Computed values

[MS-PBEl] trigonal Ga3NAs2 (P3m1, #156), under 6 GPa pressure: volume = 17.9 Å³ per atom
[optB88-vdW] rhombohedral intermetallic LaNi2Mg (R-3m, #166): volume = 19.5 Å³ per atom
[MACE-MPA-0 (machine-learned potential)] CoRhIn2O8 (P-1): volume = 11.7 Å³ per atom
[DFT-PBEsol] orthorhombic Ga3PAsSb (Imm2, #44): volume = 23.6 Å³ per atom
[hybrid DFT (HSE06)] monoclinic Sn2HfGeN4 (Cm, #8): volume = 15.3 Å³ per atom
[DFT-PBEsol] tetragonal cobalt gallium selenide CoGa2Se4 (I-42m, #121), (001) in-plane biaxial strain of -0.75%: volume = 22.6 Å³ per atom
[CHGNet 0.3.0 (machine-learned potential)] orthorhombic Rb2VCl3F (Immm, #71), uniaxially strained by +0.8% along [001] (remark: not the ground state): volume = 27.3 Å³ per atom
[PET-OMat-S (machine-learned potential)] monoclinic magnesium zinc oxide Mg3ZnO4 (C2/m, #12), under 3 GPa pressure: volume = 9.6 Å³ per atom
[DFT-PBEsol] Ga2Al2As2PSb (P2): volume = 23.5 Å³ per atom
[rVV10] rhombohedral Sn3S3Se2Te (R3, #146): volume = 26.4 Å³ per atom
[MS1] Ta4Mo3 (P6/mmm): volume = 17.2 Å³ per atom
[r2SCAN+rVV10] gray tin (Sn), (001) in-plane biaxial strain of +1.2%: volume = 35.3 Å³ per atom [measured: unstrained Sn (Fd-3m): volume = 34.19 Å³/atom (diffraction)]
[r2SCAN+rVV10] Sn2SSeTe2 (P3m1), -1% biaxial strain in the (0001) plane: volume = 27.8 Å³ per atom
[DFT (r2SCAN)] cubic intermetallic ScRuNiAl (F-43m, #216): volume = 14.1 Å³ per atom
[PET-OMAD-S (machine-learned potential)] trigonal intermetallic Cu2Ga3 (P-3m1, #164), uniaxially strained by +0.75% along [0001]: volume = 14.9 Å³ per atom
[SevenNet-l3i5 (machine-learned potential)] rhombohedral CdGeIn4O8 (R3m, #160): volume = 14.5 Å³ per atom
[DFT (r2SCAN)] hexagonal chromium aluminum boride Cr2AlB (P63/mmc, #194): volume = 11.2 Å³ per atom
[r2SCAN+D3(BJ)] ZrTe2S6 (C2/m), -2% biaxial strain in the (001) plane: volume = 23.6 Å³ per atom
[GAM] rhombohedral tungsten carbide W2C (R-3m, #166): volume = 12.1 Å³ per atom
[hybrid DFT (HSE06)] orthorhombic yttrium scandium oxide YScO3 (Imma, #74): volume = 12.5 Å³ per atom
[GAM] cristobalite-type AlPO4 (I-4, #82), uniaxially strained by +1.5% along [100]: volume = 16.0 Å³ per atom [measured: unstrained AlPO4 (P3221): volume = 12.88 Å³/atom (298 K, diffraction)]
[SevenNet-l3i5 (machine-learned potential)] tetragonal intermetallic Ti6ReMoNi4 (I4/mmm, #139): volume = 14.3 Å³ per atom
[PET-MAD-S 1.6+D3(BJ) (machine-learned potential)] hexagonal Sr2Ag2PAs (P-6m2, #187), under 4 GPa pressure: volume = 22.1 Å³ per atom
[DFT (r2SCAN)] hexagonal intermetallic NbPtZn (P-6m2, #187): volume = 15.4 Å³ per atom
[DFT-PBEsol] orthorhombic intermetallic Rb2CuBi (Cmcm, #63): volume = 36.7 Å³ per atom
[optB88-vdW] monoclinic barium silver titanium fluoride BaAg2TiF8 (P2/m, #10), under 8 GPa pressure: volume = 13.8 Å³ per atom
[HSE06+D3(BJ)] monoclinic tungsten molybdenum sulfide W2MoS6 (Cm, #8), (001) in-plane biaxial strain of +2.4%: volume = 17.4 Å³ per atom
[DFT-PBEsol] orthorhombic In4SbAs5 (Imm2, #44): volume = 29.4 Å³ per atom
[PET-MAD-S 1.6 (machine-learned potential)] trigonal yttrium scandium indium nitride YScInN3 (P3m1, #156): volume = 12.8 Å³ per atom
[DFT (r2SCAN)] tetragonal BeCu2GeSe4 (I-42m, #121): volume = 20.3 Å³ per atom
[DFT (r2SCAN)] tetragonal SnSiAs2 (I-42d, #122): volume = 24.3 Å³ per atom
[DFT-PBEsol] RuNi3Al4 (Im-3m): volume = 12.1 Å³ per atom